Calculated properties

At the SevenNet-l3i5 (machine-learned potential) level, NaCl-type mercury sulfide shows a V/N of 21.7 Å^3/atom. In experiments on HgS (F-43m), the volume is 25.05 Å³/atom (diffraction).
According to PBEsol+DMFT, RuCoNi2Si8 (R-3m) (at 12 GPa) has a largest long-lived d-shell local moment in the paramagnetic state of 0.042 μ_B, a maximum short-time (τ = 0) d-shell moment of 1.319 μ_B and a ratio of the quasiparticle effective mass to the band mass of 1.049.
At the evGW@r²SCAN level, Bi1 Cl6 K1 (R$\bar{3}$m, rhombohedral) shows a calculated minimum direct band gap of 3.970 eV.
According to SevenNet-0+D3(BJ) (machine-learned potential), BaPbCl (R-3m) has a V/N of 35.1 Å^3/atom.
According to PET-OMat-S (machine-learned potential), Cr3 Ir1 N1 (Pm$\bar{3}$m, cubic) has a V/N of 11.1 Å^3/atom.
At the rev-vdW-DF2 level, C1 Ge1 Si6 (Cmm2, orthorhombic) shows a calculated energy band gap of 0.00 eV.
At the r2SCAN level, Al4 Co1 Nb4 Pt3 (Pm, monoclinic) (ε_[010] = -1.6%, uniaxial) shows a V/N of 15.4 Å^3/atom.
At the SevenNet-0 (machine-learned potential) level, Au1 Cu4 Ni1 Sn2 (Amm2, orthorhombic) shows an E$_{form}$ of -0.03 eV/atom.
According to HSE06, RuPd4CoSi3 (Amm2) has a V/N of 13.3 Å^3/atom.
At the r2SCAN level, Co8 Ru1 (I4/mmm, tetragonal) shows a Voigt–Reuss–Hill shear modulus of 95.80 GPa, a Hill Young's modulus E$_{H}$ of 250.4 GPa, a C$_{11}$ of 386.1 GPa, a C$_{12}$ of 82.43 GPa, a C$_{13}$ of 181.2 GPa and a C$_{33}$ of 281.6 GPa.
At the r2SCAN level, Al1 La1 O6 Sc1 Y1 (R3, rhombohedral) shows an a-axis length of 5.617 angstrom, a lattice constant c of 13.63 angstrom, a mass density of 5.294 g/cm³, an average nearest-neighbor distance ⟨d$_{NN}$⟩ of 2.024 angstrom, a shortest La–neighbor distance in the first coordination shell of 2.312 angstrom and a maximum first-shell bond length around lanthanum of 2.312 angstrom.
According to HSE06, ScPt6Zn (P4/mmm) has a bulk modulus K of 226 GPa.
According to TPSS, TiNi4Al5 (P4/mmm) has an E$_{form}$ of -0.62 eV/atom.
According to LDA, Y7LuC3N (R3m) has an electronic density of states near the Fermi level (within about 0.4 eV) of 0.821 states/eV per atom.
According to optB88-vdW, B3 Ga2 In1 N6 (P$\bar{6}$2m, hexagonal) has a calculated minimum direct band gap of 1.014 eV.
At the r2SCAN level, As2 Ni4 Sc1 (P4$_{2}$/mnm, tetragonal) shows a mass density of 7.726 g/cm³, an average nearest-neighbor distance ⟨d$_{NN}$⟩ of 2.406 angstrom, an a-axis length of 7.050 angstrom, a lattice constant c of 3.715 angstrom and a ⟨d⟩ from the Ni site to its 9 NNs of 2.490 angstrom.
According to PBEsol, La4 Ni1 O8 (Cmmm, orthorhombic) has a calculated minimum direct band gap of 0.666 eV.
At the HSE06 level, Sr2LaTaO6 (C2/m) shows an electron effective mass of 0.71 m0.
At the r2SCAN level, Ba5 O1 Sb2 Te1 (P4/mmm, tetragonal) (in the unit cell of Ba$_{5}$Sb$_{2}$OSe) shows an electron effective mass of 0.25 m0.
According to HSE06, Ag2 F3 (R$\bar{3}$c, rhombohedral) (input structure in space group R$\bar{3}$c) (remark: doubtful: it includes the strain energy of another functional's geometry) has an E$_{form}$ of -1.00 eV/atom.
At the MACE-MPA-0 (machine-learned potential) level, Li4 P2 Pb1 (R$\bar{3}$m, rhombohedral) shows an E$_{form}$ of -0.39 eV/atom.
According to r2SCAN, Ge1 Ni2 Si3 Zr3 (Cm, monoclinic) has a mean distance between the Zr site and its first-shell neighbors of 2.923 angstrom.
According to HISS, Ca1 Ga1 Pt2 Y1 (Imm2, orthorhombic) has a calculated energy band gap of 0.00 eV.
At the PET-OMat-S (machine-learned potential) level, gamma-brass Au$_{9}$In$_{4}$ shows a V/N of 19.5 Å^3/atom. Experimentally, Au9In4 (P-43m) has a volume of 18.34 Å³/atom (diffraction).